Simulation summary

trigonal MnNi₃Al₂ (space group P-3m1) by r²SCAN -> volume 12 Å³ per atom
trigonal ScAu₂Zn₂Ga (space group P-3m1) by r²SCAN -> volume 17 Å³ per atom
K2Ag4Se3 (space group C2/m) by r²SCAN -> volume 25 Å³ per atom [experiment: volume 24.69 Å³/atom (diffraction)]
LaY3Ag4 (space group P4/mmm) by r²SCAN -> volume 25 Å³ per atom
monoclinic PtAg₄Au (space group C2/m) by r²SCAN -> volume 17 Å³ per atom
cubic Ti₂CrPt (space group Fm-3m) by r²SCAN -> volume 14 Å³ per atom
tetragonal RbLiBeTe₂ (space group I-4m2) by r²SCAN+rVV10 -> volume 27 Å³ per atom
orthorhombic YAuSi (space group Immm) by r²SCAN -> volume 21 Å³ per atom [experiment: YAuSi (P63mc): volume 20.03 Å³/atom (diffraction)]